Simulation summary

KNO₂ (Imm2) by hybrid DFT (HSE06) => density 1.853 g/cm³, mean distance to the nearest neighbour 1.637 Å, lattice constant a 4.141 Å, lattice constant b 5.815 Å, lattice constant c 6.336 Å, mean distance from the K site to its 7 nearest neighbours 2.864 Å; vs experiment: KNO2 (phase not stated): density = 1.915 g/cm³ (specific gravity)
Pb₃ZnSe₄ (I4̄2m) by HISS => computed band gap 1.2 eV
Ru₄Al₃Ge (P4/mmm), same cell size and shape as Fe₄Al₃Ge by DFT-PBEsol => density of states within about 0.2 eV of the Fermi level 0.555 states/eV per atom
FrKAg₂Te₂ (P3̄m1) by hybrid DFT (HSE06) (remark: without LO-TO splitting) => top optical phonon 129 cm-1
Sr₂TiPbO₆ (Fm3̄m) by rSCAN => volume 13 Å³/atom
Sn₄S₃SeTe₄ (P3m1) by r²SCAN+rVV10 => lowest optical phonon at the zone centre (negative if imaginary) 14.84 cm⁻¹
KCo₂P₂ (I4/mmm) by DFT-PBEsol => density of states within about 0.2 eV of the Fermi level 0.446 states/eV per atom
MnFeGa₂ (Fm3̄m) by hybrid DFT (HSE06) => computed band gap 0.0 eV
CdZn₅S₄Te₂ (P3m1) by WC (remark: doubtful: the gap is so narrow that the bands may be inverted) => mean electron mass 0.11 m_e
HfZrTi₂Nb₂N₆ (Amm2) by AM05 => density of states within about 0.4 eV of the Fermi level 0.420 states/eV per atom
TiPd₂ (I4/mmm), under uniaxial strain of +3% in the [100] direction, other dimensions fixed by DFT-PBEsol => density of states within about 0.2 eV of the Fermi level 0.697 states/eV per atom, mean Fermi velocity 3.170 10⁵ m/s, energy relative to the unstrained cell 5.553 meV/atom, uniaxial stress, positive in tension 4.686 GPa
HfO₂ (Pca2₁) by vdW-DF3-opt2 => volume 11 Å³/atom; vs experiment: HfO2 (P21/c): volume = 11.53 Å³/atom (diffraction)
MgHfPtZn (F4̄3m), (001) plane strained biaxially by +1.5% by HSE12s => density of states within about 0.2 eV of the Fermi level 0.376 states/eV per atom, mean Fermi velocity 5.057 10⁵ m/s, energy relative to the unstrained cell 2.775 meV/atom, mean in-plane stress, positive in tension 1.857 GPa
cubic SrTiO₃ by r²SCAN+D3(BJ) => volume 12 Å³/atom; vs experiment: volume = 11.85 Å³/atom (diffraction)
BaS2 (Immm), +1.2% biaxial strain in the (010) plane by MACE-MPA-0+D3(BJ) (machine-learned potential) => energy relative to the unstrained cell 1.477 meV/atom, mean in-plane stress, positive in tension 0.639 GPa
baddeleyite-type NbNO (P2₁/c) by TASK => computed band gap 2.3 eV; vs experiment: NbNO (P21/c): optical gap = 2.1 eV (at an unstated temperature, on a film)